Calculated properties

Task: estimate the PET-MAD-S 1.6 (machine-learned potential) result for rubidium dichloroiodide (R-3m, rhombohedral).
Answer: volume 33.7 Å³ per atom

Task: estimate the HSE06 result for MgTiRhAl (F-43m, cubic).
Answer: volume 14.9 Å³ per atom

Q: What does r2SCAN give for calcium nitride fluoride (I4_1/amd, tetragonal)?
A: The volume is 15.3 Å³ per atom.

Task: estimate the rVV10 result for Sn5SiP6 (Cm).
Answer: volume 26.4 Å³ per atom

Task: estimate the r²SCAN+rVV10 result for NiVF6 (R-3, rhombohedral) (remark: not the ground state).
Answer: volume 11.4 Å³ per atom

Q: What does r2SCAN give for MoCoRh5Ga (Pmmm)?
A: The volume is 13.4 Å³ per atom.

Task: estimate the PBEsol result for ordered Sc0.5In0.5N (R-3m, rhombohedral).
Answer: volume 11.9 Å³ per atom

Task: estimate the PBEsol result for LaMoN3 (Pmc2_1, orthorhombic) (uniaxial strain ε = +0.8% along [010]).
Answer: volume 12.8 Å³ per atom

Task: estimate the r2SCAN result for ordered KMgSb0.5P0.5 (P4mm, tetragonal) ((1,1) superlattice).
Answer: volume 28.4 Å³ per atom

Q: What does PBEsol give for TaNb3AsBi3 (Pmm2, orthorhombic)?
A: The volume is 21.1 Å³ per atom.

When SiO2 (P41212) is measured, the volume is 14.27 Å³/atom (296 K, diffraction).
Q: What does PBEsol+U give for cristobalite silicon dioxide (P4_12_12, tetragonal)?
A: The volume is 14.7 Å³ per atom.

Q: What does HSE03 give for SrH2PbO2BrCl (Cm)?
A: The volume is 19.3 Å³ per atom.